Calculated properties

r2SCAN+D3(BJ) predicts that YGaO3 (P4mm) has a formation energy of -2.9 eV/atom.
PET-OMAD-S (machine-learned potential) gives NbIrCuAl (P4/nmm) an atomic volume of 14 Å³ per atom.
r2SCAN+D3(BJ)-ATM gives C13H10N4O5 (C2) (at 1 GPa) an atomic volume of 9 Å³ per atom. Experimentally, C13H10N4O5 (C2) at ambient pressure has a volume of 9.89 Å³/atom (120 K, diffraction).
PET-OMAD-S (machine-learned potential) gives ordered Cd0.25Zn0.75S0.75Se0.25 (Pmm2) (remark: without LO-TO splitting) a highest phonon wavenumber at q = 0 (without LO–TO splitting) of 313 1/cm.
DFT (LDA) gives PdIn (Pm-3m) an atomic volume of 17 Å³ per atom.
PET-OMat-S (machine-learned potential) predicts that SrZrWO6 (P312) has an atomic volume of 15 Å³ per atom.
DFT-PBEsol gives CuC4N6 (P42/mnm) a hole effective mass mh* harmonically averaged over directions of 2.159 m0, a C11 of 8.83 GPa, a C12 of 10.18 GPa, a C13 of 23.05 GPa, a C33 of 161.7 GPa and a C44 of 4.35 GPa.
vdW-DF3-opt2 gives ordered Mg0.5Zn0.5S (P-4m2) (+1.5% biaxial strain in the (001) plane, other dimensions held) an energy difference ΔE with respect to the unstrained lattice of 3.957 meV/atom and a mean in-plane stress (negative in compression) of 1.974 GPa.
HISS gives C4H4N8O2 (P21/c) a calculated Eg (direct) of 4.127 eV and a hole effective mass mh* harmonically averaged over directions of 3.509 m0.
DFT-PBEsol gives Mn6FeInO2 (Fm-3m) a C44 of 54.13 GPa, a largest local spin magnetic moment μ_spin of 2.886 Bohr magnetons, a Poisson's ratio (Voigt–Reuss–Hill average) of 0.331, a longitudinal sound speed in the polycrystalline material of 5.136 km s⁻¹, a polycrystalline shear wave velocity of 2.579 km s⁻¹ and a Debye temperature (elastic) of 376.0 K.
DFT (r2SCAN) gives Ba2GeO2S2 (P21/m) a unit cell dimension a of 6.651 Å, a b-axis length of 6.208 Å, a c-axis length of 8.016 Å, a calculated density of 4.675 g/cc, a mean nearest-neighbour distance of 2.176 Å and an interaxial angle β in the conventional cell of 107.9 deg.
MS0 gives TaNi2Al2Ge (I4/mmm) an electronic DOS in a window of about ±0.4 eV centered on the Fermi energy of 0.313 states/eV per atom.
rVV10 gives C6H6N2O4S (Cc) an atomic volume of 10 Å³ per atom. Experiment gives it a volume of 10.65 Å³/atom (291 K, diffraction).
PET-OMat-S (machine-learned potential) gives Pd4Ag3Sn2 (C2/m) an atomic volume of 17 Å³ per atom.
AFQMC predicts that Li2MgCdN2 (R3m) has an E_coh of 3.025 eV/atom.
SevenNet-0 (machine-learned potential) gives MgGeF6 (P-31c) a compression modulus of 39 GPa.